First-principles data

Task: estimate the PBEsol0 result for trigonal Pb3S2Se (P-3m1, trigonal) (+0.75% uniaxial strain along [0001]).
Answer: calculated band-gap energy 1.2 eV

Task: estimate the MACE-MPA-0 (machine-learned potential) result for Sr2RuNbO6 (I4/m) (-0.75% biaxial strain in the (001) plane).
Answer: strain energy per atom 0.952 meV/atom and mean in-plane normal stress in the tension-positive convention -1.602 GPa

Task: estimate the MACE-MPA-0 (machine-learned potential) result for tetragonal BaO2 (I4/mmm) (-0.8% biaxial strain in the (100) plane).
Answer: strain energy per atom 1.071 meV/atom and mean in-plane normal stress in the tension-positive convention -1.246 GPa

Task: estimate the r2SCAN result for tetragonal copper(II) sulphide (P42/mmc, tetragonal) (+3% uniaxial strain along [110], other dimensions held).
Answer: electronic density of states near the Fermi level (within about 0.2 eV) 0.396 states/eV per atom, mean carrier speed at the Fermi energy 6.179 10⁵ m/s, strain energy per atom 4.074 meV/atom and σ (uniaxial, tension positive) 2.385 GPa

Experimentally, La (Fm-3m) has a bulk modulus of 23.1 GPa (fcc).
Task: estimate the revTPSS result for fcc lanthanum metal.
Answer: bulk modulus B0 27 GPa

Task: estimate the GW (G0W0@PBE) result for Mo4Se7Te (Pm) (+4.5% biaxial strain in the (001) plane).
Answer: calculated band-gap energy 0.7 eV

Task: estimate the PBE result for orthorhombic HfPbS3 (Pnma, orthorhombic) (-1.5% uniaxial strain along [010], other dimensions held).
Answer: strain energy per atom 1.843 meV/atom and σ (uniaxial, tension positive) -1.526 GPa

Task: estimate the PBEsol result for a two-dimensional crystal of SnZrSe4.
Answer: electronic density of states near the Fermi level (within about 0.2 eV) 0.216 states/eV per atom

Task: estimate the r2SCAN result for tetragonal RuTiPb2O6 (I4/m, tetragonal) (-1.6% uniaxial strain along [001]).
Answer: total magnetic moment per atom 0.2 Bohr magnetons per atom

Task: estimate the r²SCAN+SOC result for PdAu6AgIn2 (P3m1) (remark: doubtful: it includes the strain energy of another functional's geometry).
Answer: heat of formation -0.1 eV/atom

Q: What does PBE give for monoclinic SnGe2Si3N8 (Pm, monoclinic) (+2% uniaxial strain along [001])?
A: The maximum first-shell bond length around germanium is 1.890 Å and the average transverse strain is -0.548 %.

Task: estimate the PBEsol result for orthorhombic potassium metaarsenite (Pbcm, orthorhombic) (+2% biaxial strain in the (100) plane).
Answer: maximum first-shell bond length around arsenic 1.873 Å and strain component in the direction normal to (100) -0.754 %

Q: What does PBEsol give for a sheet of PdTa2S3Se3 (+1.2% uniaxial strain in its plane, at right angles to a shortest lattice vector) (remark: doubtful)?
A: The work function Φ is 5.5 eV.

Task: estimate the PBE+D3(BJ) result for monoclinic Al2GaB3N6 (Cm, monoclinic) (-0.75% uniaxial strain along [010]).
Answer: mean atomic volume 9 A^3/atom

Task: estimate the PBEsol result for trigonal InCuCs2Cl6 (P-3m1, trigonal).
Answer: mean atomic volume 27 A^3/atom

Experiment gives Ni (Fm-3m) a bulk modulus of 190 GPa (fcc).
Task: estimate the r2SCAN result for Ni (Fm-3m).
Answer: bulk modulus B0 227 GPa

Task: estimate the SevenNet-l3i5 (machine-learned potential) result for tetragonal Zr2AuScO6 (I-42m, tetragonal).
Answer: mean atomic volume 13 A^3/atom

Task: estimate the WC result for orthorhombic titanium monosilicide (Cmmm, orthorhombic) (at 7.5 GPa).
Answer: electronic density of states near the Fermi level (within about 0.2 eV) 0.496 states/eV per atom

Q: What does PBE give for rutile-type zirconium(IV) oxide (P42/mnm, tetragonal) (+2.4% biaxial strain in the (100) plane, other dimensions held)?
A: The strain energy per atom is 20.50 meV/atom and the mean in-plane normal stress in the tension-positive convention is 10.33 GPa.

Q: What does r2SCAN give for monoclinic AlBNSb (Cm, monoclinic) (-1.5% uniaxial strain along [010])?
A: The maximum first-shell bond length around antimony is 2.255 Å and the average transverse strain is 0.386 %.

In the lab, unstrained TiO2 (anatase, I41/amd) shows a hole mass of 0.8 m_e (298 K).
Q: What does PBE give for cubic titanium(IV) oxide (Fd-3m, cubic) (+2.4% biaxial strain in the (001) plane, other dimensions held) (remark: doubtful)?
A: The directionally averaged hole effective mass (harmonic mean) is 1.333 m_e.

In experiments on NiSi (Pnma), the volume is 12.10 Å³/atom (diffraction).
Q: What does MACE-MPA-0 (machine-learned potential) give for hexagonal nickel monosilicide (P63/mmc, hexagonal) (started as NiAs type)?
A: The mean atomic volume is 13 A^3/atom.

Q: What does HSE06@PBE give for orthorhombic SnGe2N4 (Imma, orthorhombic) (-1% biaxial strain in the (001) plane)?
A: The calculated band-gap energy is 2.1 eV.

Q: What does r2SCAN give for tetragonal W2Nb (I4/mmm, tetragonal) (+0.8% biaxial strain in the (001) plane)?
A: The electronic density of states near the Fermi level (within about 0.2 eV) is 0.401 states/eV per atom.

Q: What does HSE06 give for FeCr2Se4 (Fd-3m) (on the lattice of FeCr2S4)?
A: The calculated band-gap energy is 0.0 eV.

As measured, Al (Fm-3m) has a bulk modulus of 75 GPa (pure, soft).
Q: What does LDA give for aluminium (started as fcc)?
A: The bulk modulus B0 is 84 GPa.

Q: What does PBE+D3(BJ) give for hexagonal MoSeTe (P-6m2, hexagonal) (P-6m2 order with 0% unlike pairs)?
A: The calculated band-gap energy is 0.6 eV.

Q: What does LDA give for ScSbSeTe2 (P21/m)?
A: The directionally averaged hole effective mass (harmonic mean) is 0.362 m_e.

Q: What does TPSS give for tetragonal MoSiC2 (P-4m2, tetragonal) (+3% biaxial strain in the (001) plane, other dimensions held)?
A: The electronic density of states near the Fermi level (within about 0.2 eV) is 0.664 states/eV per atom and the mean carrier speed at the Fermi energy is 3.964 10⁵ m/s.

Q: What does SevenNet-l3i5+D3(BJ) (machine-learned potential) give for orthorhombic lithium aluminum diselenide (Pna21, orthorhombic)?
A: The heat of formation is -1.1 eV/atom.

Q: What does r2SCAN give for monoclinic ZnMg5S6 (C2/m, monoclinic) (+2% uniaxial strain along [100])?
A: The cell parameter a is 19.38 Å, the b-axis lattice constant is 3.648 Å, the unit-cell parameter c is 6.323 Å, the theoretical density is 2.999 g/cm³, the average distance from each atom to its closest neighbor is 2.568 Å and the distance from sulfur to the closest atom in its first coordination shell is 2.548 Å.

Q: What does PBEsol give for trigonal Sn2Fe6Hf3C (P-3m1, trigonal) (on the lattice of Ti3Fe6Sn2C)?
A: The average distance from each atom to its closest neighbor is 2.370 Å and the average Hf-site bond length (first coordination sphere) is 2.469 Å.